DFT results

Crystal; Symmetry; System; observed; Functional; Remark; Result
RhPtCuAl; F-43m; Ir-for-Pt substitution, substitution level 1/8; -; r²SCAN+D3(BJ)+SOC; -; electronic density of states near the Fermi level (within about 0.4 eV) 0.482 states/eV per atom
Ga2AlInTeSeS2; Cm; -; -; GW (G0W0@PBEsol); -; calculated bandgap 1.5 eV
Mo5RuAl2; P-4m2; neutral C interstitial, 32-atom simulation cell; -; r2SCAN meta-GGA; -; electronic density of states near the Fermi level (within about 0.4 eV) 0.557 states/eV per atom
FePtNi2; I-4m2; -; -; DFT (PBEsol); -; "electronic density of states near the Fermi level (within about 0.2 eV) 1.004 states/eV per atom; mean carrier speed at the Fermi energy 2.506 10⁵ m/s; spin polarization near EF -53.76 %; largest single-site spin moment (m_max) 2.911 μB"
RbK2Mn2F7; I4/mmm; -; -; PBEsol+DMFT; not the ground state; "largest persistent d-electron local moment in the paramagnet 4.910 μB; max. instantaneous d moment 4.919 μB"
ScMnPb; P4/nmm; -; -; r2SCAN meta-GGA; -; calculated bandgap 0.0 eV
Hf6PtSn; Pm-3; -; -; HSE03; -; electronic density of states near the Fermi level (within about 0.4 eV) 0.752 states/eV per atom
Ti2PtNiAl2; P-6m2; -; -; HSEsol; -; electronic density of states near the Fermi level (within about 0.4 eV) 0.560 states/eV per atom
ordered In0.5Ga0.5N; R3m; neutral vacant N site (next to 3 Ga and 1 In), supercell size: 28 atoms, reference: pure elements; -; DFT (PBEsol); -; formation energy E_f 2.5 eV
Pd3B; P6_322; -; Pd3B (Pnma): volume = 12.49 Å³/atom (diffraction); r2SCAN meta-GGA; -; cell volume per atom 13 Å3/atom
D019 MoCo3; P63/mmc; (0001) surface, 8.1 Å film; -; WC; -; calculated bandgap 0.0 eV
La6In2GaGe; F222; -; -; DFT-LDA; -; calculated bandgap 0.0 eV